Computed values

According to WC, a (110)-oriented film of Pt-Fe compound PtFe (thickness of about 8 Å, with substitution of the outermost Fe by Co) has an average DOS within approximately ±0.2 eV of the Fermi level of 1.097 states/eV per atom, an electron spin polarization in an energy window around E$_{F}$ of -52.59 % and a max. atomic spin moment m$_{s}$ of 2.980 μ_B. At the DFT-PBE level, rhombohedral Bi (11$\bar{2}$0) (4.6 Å thick layer) shows a surface energy γ of 0.23 J/m^2. In the lab, Bi (phase not stated) shows a mean surface energy of 0.501 J/m² (509 to 518 K). According to HSEsol, a (11$\bar{2}$0)-oriented film of ordered Sc$_{0.5}$In$_{0.5}$N (thickness of about 7 Å, with substitution of the outermost Sc by Y) has a valence band maximum below the vacuum level of 4.76 eV. At the DFT-PBEsol level, Ti$_{Fe}^{×}$ (site 2 of 2) in lead iron titanium oxide PbFe$_{2}$TiO$_{6}$ [R3] (supercell of 40 atoms) (remark: doubtful: the moment doesn't fit the electron count, so bands are partly filled on this k-mesh) shows a total magnetization of the cell of 4.827 μ_B and a max. atomic spin moment m$_{s}$ of 3.627 μ_B. According to r²SCAN+D3(BJ), ordered GaS$_{0.25}$Se$_{0.75}$ [Cm] has a calculated density of 4.780 g/cc, a ⟨d$_{NN}$⟩ of 2.406 angstrom, an a of 32.54 angstrom, a cell parameter along the b axis of 3.711 angstrom, a c lattice constant of 6.425 angstrom and an interaxial angle β in the conventional cell of 101.1 deg. At the DFT (LDA) level, the Ag-Cd-In compound AgCdIn [Fmmm] shows a bulk modulus B of 80 GPa. At the PW91 level, a neutral Zn vacancy (site 3 of 3) in MgZn5O6 [R3] (24-atom cell) (remark: doubtful: the moment doesn't fit the electron count, so bands are partly filled on this k-mesh) shows a total magnetization of the cell of 1.062 μ_B and a max. atomic spin moment m$_{s}$ of 0.236 μ_B. At the revTPSS level, ordered CdSe$_{0.5}$S$_{0.5}$ (1 0 0) [Pmn2$_{1}$] (6.4 Å thick layer) shows an electron affinity χ of 3.97 eV. According to DFT-r2SCAN, ordered ZrSi$_{0.5}$Ge$_{0.5}$ (0 1 0) [P2$_{1}$/m] (5.8 Å thick layer) has a WF of 3.75 eV. At the rev-vdW-DF2 level, the copper rhenium bromide Cu$_{2}$ReBr$_{6}$ [R$\bar{3}$] shows an a of 6.573 angstrom, a c lattice constant of 18.34 angstrom, a calculated density of 5.757 g/cc, a ⟨d$_{NN}$⟩ of 2.392 angstrom and an average spacing between adjacent layers of 6.112 angstrom. According to DFT-PBE, the Ni-Zn-Pt compound Ni$_{3}$Zn$_{2}$Pt [C2/m] has a calculated density of 11.03 g/cc, a ⟨d$_{NN}$⟩ of 2.565 angstrom, an a of 7.982 angstrom, a cell parameter along the b axis of 3.772 angstrom, a c lattice constant of 5.185 angstrom and an interaxial angle β in the conventional cell of 104.5 deg. According to DFT-PBE, F$_{i}^{×}$ in CGeSi$_{2}$ [P3m1] (supercell of 36 atoms) has an average DOS within approximately ±0.4 eV of the Fermi level of 0.187 states/eV per atom. At the WC level, a free-standing 2D crystal of ordered GaTe$_{0.25}$Se$_{0.25}$S$_{0.5}$ shows a ΔE$_{f}$ of -0.54 eV atom⁻¹. According to DFT (LDA), C$_{Ge}^{×}$ (next to 3 C) in CGe$_{3}$ [R3m] (supercell of 28 atoms) has an average DOS within approximately ±0.4 eV of the Fermi level of 0.200 states/eV per atom. According to DFT (LDA), the palladium phosphide PdP$_{2}$ [C2/c] has a volume of 16.1 Å³/atom. At the DFT-PBEsol level, C$_{N}$ (site 2 of 4) in gallium aluminum nitride Ga$_{5}$AlN$_{6}$ [R3] (sublattice concentration 1/24) shows a ΔE$_{sub}$ of 3.90 eV. According to PW91, Al$_{2}$As$_{3}$B (11$\bar{2}$0) [P3m1] (3.8 Å thick layer) has an electron affinity χ of 3.74 eV. According to DFT-PBEsol, C$_{4}$NbSi$_{3}$ (11$\bar{2}$0) [P3m1] (4.7 Å thick layer) has a ⟨d$_{NN}$⟩ of 1.850 angstrom, a slab thickness between the outermost nuclei of 3.360 angstrom and a shortest interatomic distance of 1.789 angstrom. According to DFT-PBE, Ba$_{Sr}$ in face-centered cubic Sr (sublattice concentration 1/27) (remark: doubtful) has a ΔE$_{sub}$ of 0.15 eV. According to PET-OMAD-S (machine-learned potential), GaAl4P3As2 [R3m] (remark: without LO-TO splitting) has a highest Γ-point phonon frequency of 448 1/cm. At the HSE06@PBE level, a free-standing 2D crystal of HfSSe [C2/m] (1L) shows an electron affinity χ of 4.75 eV. At the DFT-r2SCAN level, Sn (0001) [P6$_{3}$/mmc] (d$_{slab}$ = 7.5 Å, hydrogen termination) shows a valence band maximum below the vacuum level of 4.81 eV. At the DFT-r2SCAN level, brizziite (NaO$_{3}$Sb) shows a ΔE$_{f}$ of -1.86 eV atom⁻¹. At the r²SCAN+rVV10 level, CrOCl [Pmmn] shows a harmonic average of the effective mass of holes over crystal directions of 1.110 mₑ and a max. atomic spin moment m$_{s}$ of 2.435 μ_B. At the TPSS level, the Ti-Nb-Ru compound Ti$_{5}$NbRu$_{6}$ [I4/mmm] shows an average DOS within approximately ±0.4 eV of the Fermi level of 0.480 states/eV per atom. According to WC, the (11-20) surface of PbSnSSe [R3m] (6.3 Å film) has an electron affinity χ of 3.94 eV. According to DFT-PBE, AsPSiZn (11$\bar{2}$0) [R3m] (5.8 Å thick layer) has a surface energy γ of 0.41 J/m^2. At the r²SCAN+rVV10 level, a sheet of 2H-MoTe2 [P63/mmc] (2 layers) shows an electron affinity χ of 3.91 eV. In experiments on MoTe2 (P63/mmc), the electron affinity is 4.14 eV (film, 5.6 nm, UPS valence edge combined with the Tauc gap). According to PET-OMAD-S (machine-learned potential), the (1 0 0) surface plane of tin phosphide SnP [I4mm] (5.7 Å thick layer) has a surface energy γ of 0.81 J/m^2. According to DFT-PBE, monoclinic Ga$_{2}$O$_{3}$ (1 0 0) (18.2 Å thick layer) has a surface energy γ of 0.47 J/m^2. According to DFT-PBE, NiAs-type PV (11$\bar{2}$0) (12.4 Å thick layer) has a WF of 4.41 eV. According to DFT-PBEsol, ordered Hf$_{0.5}$Zr$_{0.5}$O$_{2}$ [P2$_{1}$] has an a of 5.026 angstrom, a cell parameter along the b axis of 5.046 angstrom and a c lattice constant of 5.232 angstrom.